First-principles data

W-Ir-Ni compound WIrNi2 (No. 139) | PET-OMat-S (machine-learned potential) | C44: 155.8 GPa | ν_H: 0.313 | polycrystalline longitudinal sound velocity: 5.144 km s⁻¹ | S-wave velocity of the polycrystalline material: 2.683 km s⁻¹ | Debye temperature derived from elastic moduli: 379.9 K
Pd-Cu compound Pd5Cu3 (No. 123) | optB88-vdW | E_form: -0.08 eV/atom
lead cadmium tin telluride (PbCd2SnTe4) (No. 47) | SevenNet-l3i5 (machine-learned potential) | minimum optical phonon frequency ω_min at the Γ point (imaginary modes negative): -35.01 cm⁻¹
AuNa2K3O2Te (No. 115), -2% (001) biaxial strain | HSE06 | calculated bandgap energy: 2.66 eV
thorium manganese silicide (ThMn2Si2) (No. 139), parallel (FM) spin order | PBEsol | unit cell dimension a: 3.952 Å | lattice parameter c: 10.24 Å | density: 8.264 g/cm³ | ⟨d_NN⟩: 2.498 Å [measured: ThMn2Si2 (ThCr2Si2 type, I4/mmm): a = 4.021, c = 10.493 Å (X-ray diffraction)]
K5AgO2Se (P4/mmm) | HSE06 | electron band mass: 0.58 m_0
MnGe2O5 (No. 2) | r2SCAN (remark: not the ground state) | magnetic moment: 0.62 Bohr magnetons per atom
4H-elemental silver (No. 194), uniaxial strain ε = -2% along [0001] | r2SCAN | V/N: 17.2 Å^3/atom [measured: unstrained Ag (P63/mmc): volume = 18.04 Å³/atom (diffraction)]
Cu-Ag-Al compound Cu4AgAl5 (No. 123), uniaxial strain ε = -1.2% along [110] | r2SCAN | electronic density of states near the Fermi level (within about 0.2 eV): 0.305 states/eV per atom
Ag2BaGeS4 (No. 23) | r2SCAN | Debye temperature derived from elastic moduli: 224.0 K
C18H12N4 (No. 2) | LDA | electron band mass: 1.55 m_0
copper cobalt chromium oxide (CuCo2CrO4) (No. 12) | PBEsol | unit cell dimension a: 11.48 Å | b-axis length: 2.848 Å | lattice parameter c: 4.919 Å | density: 6.207 g/cm³ | ⟨d_NN⟩: 1.882 Å | β (conventional cell): 98.25 deg